First-principles data

According to r2SCAN+SOC, tetragonal SnPdAu (P4/nmm) has an average DOS within approximately ±0.2 eV of the Fermi level of 0.441 states/eV per atom.
At the r2SCAN level, rhombohedral MoCr3Nb2 (R-3m) shows an average DOS within approximately ±0.2 eV of the Fermi level of 1.057 states/eV per atom.
At the r2SCAN+SOC level, rhombohedral Ga5N3Sb2 (R3m) shows an average DOS within approximately ±0.2 eV of the Fermi level of 0.209 states/eV per atom.
At the revTPSS level, Y2PdAg (P4/mmm) shows an average DOS within approximately ±0.2 eV of the Fermi level of 0.771 states/eV per atom and a mean Fermi velocity ⟨vF⟩ of 5.219 10⁵ m/s.
At the HSE06 level, tetragonal AlNi2Mg (P4/mmm) (+2.25% strain along [110], no Poisson relaxation) shows an average DOS within approximately ±0.2 eV of the Fermi level of 0.259 states/eV per atom, a mean Fermi velocity ⟨vF⟩ of 10.21 10⁵ m/s, a strain energy per atom of 4.367 meV per atom and a stress along the uniaxial loading direction (positive for tension) of 5.146 GPa.
According to PBEsol, tetragonal AlPt2MgSr (I-4m2) has an average DOS within approximately ±0.2 eV of the Fermi level of 0.414 states/eV per atom, a polycrystalline shear modulus in the Voigt-Reuss-Hill approximation of 29.98 GPa, a VRH Young's modulus of 81.09 GPa, an elastic constant C11 of 120.5 GPa, an elastic constant C12 of 63.71 GPa and an elastic constant C13 of 80.42 GPa.
At the HSE06 level, orthorhombic Pd8CuCo (Cmmm) shows an average DOS within approximately ±0.2 eV of the Fermi level of 0.507 states/eV per atom, a spin polarization around the Fermi energy of -62.15 % and a maximum site-projected spin moment of 2.555 Bohr magnetons.
According to r2SCAN, orthorhombic AuIrCa (Imma) has an average DOS within approximately ±0.2 eV of the Fermi level of 0.732 states/eV per atom, a free-carrier plasma energy averaged over all directions of 3.465 eV and a directionally averaged resistivity–mean free path product of 15.70 10⁻¹⁶ Ω m².
According to rSCAN, tetragonal Al3AuSr (I4mm) has an average DOS within approximately ±0.2 eV of the Fermi level of 0.353 states/eV per atom.
According to WC, rhombohedral Pt3Se2 (R32) has an average DOS within approximately ±0.2 eV of the Fermi level of 0.401 states/eV per atom.
At the PBEsol level, trigonal SnGeSi (P3m1) shows an average DOS within approximately ±0.2 eV of the Fermi level of 0.045 states/eV per atom.
At the vdW-DF3-opt1 level, B11 AuTi (P4/nmm) shows an average DOS within approximately ±0.2 eV of the Fermi level of 0.525 states/eV per atom and a mean Fermi velocity ⟨vF⟩ of 4.252 10⁵ m/s.
According to HSE06, monoclinic PdPtEu4 (C2/m) has an average DOS within approximately ±0.2 eV of the Fermi level of 0.367 states/eV per atom, a spin polarization around the Fermi energy of 10.02 % and a maximum site-projected spin moment of 6.960 Bohr magnetons.
At the HISS level, Hf3Rh (Fm-3m) (on the lattice of Nb3Rh) shows an average DOS within approximately ±0.2 eV of the Fermi level of 0.865 states/eV per atom and a mean Fermi velocity ⟨vF⟩ of 5.186 10⁵ m/s.
According to r2SCAN, Sr2Pd3O5 (Cmmm) has an average DOS within approximately ±0.2 eV of the Fermi level of 0.536 states/eV per atom.
According to HSE06, cubic CaMg3 (Fm-3m) (lattice fixed to that of Mg3La) has an average DOS within approximately ±0.2 eV of the Fermi level of 0.471 states/eV per atom and a mean Fermi velocity ⟨vF⟩ of 8.174 10⁵ m/s.
At the MS2 level, Mo2Al3 (Fdd2) shows an average DOS within approximately ±0.2 eV of the Fermi level of 0.635 states/eV per atom.
At the HSE06 level, BaAuSi (P-6m2) shows an average DOS within approximately ±0.2 eV of the Fermi level of 0.576 states/eV per atom and a mean Fermi velocity ⟨vF⟩ of 5.170 10⁵ m/s.
According to optB88-vdW, orthorhombic GaRuMg (Cmcm) has an average DOS within approximately ±0.2 eV of the Fermi level of 0.443 states/eV per atom.
According to OFR2, trigonal AgCo2Ru (P3m1) (at p = 9 GPa) has an average DOS within approximately ±0.2 eV of the Fermi level of 0.851 states/eV per atom, a mean Fermi velocity ⟨vF⟩ of 3.345 10⁵ m/s, a spin polarization around the Fermi energy of -7.09 % and a maximum site-projected spin moment of 1.717 Bohr magnetons.
At the HSE06 level, tetragonal Hf3BC3 (P4/mmm) shows an average DOS within approximately ±0.2 eV of the Fermi level of 0.144 states/eV per atom.
According to HSE06, MgCu2-type Ni2Sc has an average DOS within approximately ±0.2 eV of the Fermi level of 0.454 states/eV per atom.
At the PBEsol level, tetragonal Y2La3Al (P4/mmm) (lattice fixed to that of MgLa3Y2) shows an average DOS within approximately ±0.2 eV of the Fermi level of 1.410 states/eV per atom, a free-carrier plasma energy averaged over all directions of 3.275 eV, a Drude ħω_p (ab-plane component) of 3.525 eV, a Drude plasma frequency for light polarized along c of 2.708 eV, a directionally averaged resistivity–mean free path product of 15.21 10⁻¹⁶ Ω m² and an in-plane ρλ product of 13.21 10⁻¹⁶ Ω m².
According to r2SCAN+SOC, rhombohedral Bi2ZrCa (R-3m) ([1-100] axis strained uniaxially by -1.2%) has an average DOS within approximately ±0.2 eV of the Fermi level of 0.264 states/eV per atom and a mean Fermi velocity ⟨vF⟩ of 5.245 10⁵ m/s.
According to r2SCAN, CaYSn2 (Amm2) has an average DOS within approximately ±0.2 eV of the Fermi level of 0.601 states/eV per atom, a mean Fermi velocity ⟨vF⟩ of 4.029 10⁵ m/s, a free-carrier plasma energy averaged over all directions of 3.282 eV and a directionally averaged resistivity–mean free path product of 21.14 10⁻¹⁶ Ω m².
Measurements on FeSrO3 (Pm-3m) find an ordered moment of 2.96 μB (for Fe, at 2 K, by neutron diffraction, on a single crystal). At the PBEsol level, cubic perovskite FeSrO3 ([001] axis strained uniaxially by +1.5%) shows an average DOS within approximately ±0.2 eV of the Fermi level of 0.222 states/eV per atom, a spin polarization around the Fermi energy of -29.62 %, a maximum site-projected spin moment of 2.723 Bohr magnetons, a strain energy per atom of 1.793 meV per atom and a stress along the uniaxial loading direction (positive for tension) of 3.468 GPa.
According to HSE06, ScPd2Ga2 (P-3m1) has an average DOS within approximately ±0.2 eV of the Fermi level of 0.252 states/eV per atom.
According to HSE06, cubic Co7Rh (Fm-3m) (lattice fixed to that of RhCu7) (remark: doubtful: the run may have ended in a false, metastable or unconverged electronic or spin state) has an average DOS within approximately ±0.2 eV of the Fermi level of 0.463 states/eV per atom, a spin polarization around the Fermi energy of -56.05 % and a maximum site-projected spin moment of 2.092 Bohr magnetons.
According to TM, Hf4CoP (I422) has an average DOS within approximately ±0.2 eV of the Fermi level of 0.906 states/eV per atom.
According to r2SCAN, tetragonal MgCa2BaO (P4/mmm) has an average DOS within approximately ±0.2 eV of the Fermi level of 0.489 states/eV per atom, a polycrystalline shear modulus in the Voigt-Reuss-Hill approximation of 22.86 GPa, a VRH Young's modulus of 56.48 GPa, an elastic constant C11 of 57.61 GPa, an elastic constant C12 of 35.16 GPa and an elastic constant C13 of 17.93 GPa.
At the MS-PBEl level, rhombohedral IrLa2Ca (R-3m) shows an average DOS within approximately ±0.2 eV of the Fermi level of 0.873 states/eV per atom and a mean Fermi velocity ⟨vF⟩ of 3.414 10⁵ m/s.
At the WC level, cubic YAg2Sr (Fm-3m) (lattice fixed to that of SrMg2Y) shows an average DOS within approximately ±0.2 eV of the Fermi level of 0.879 states/eV per atom and a mean Fermi velocity ⟨vF⟩ of 4.810 10⁵ m/s.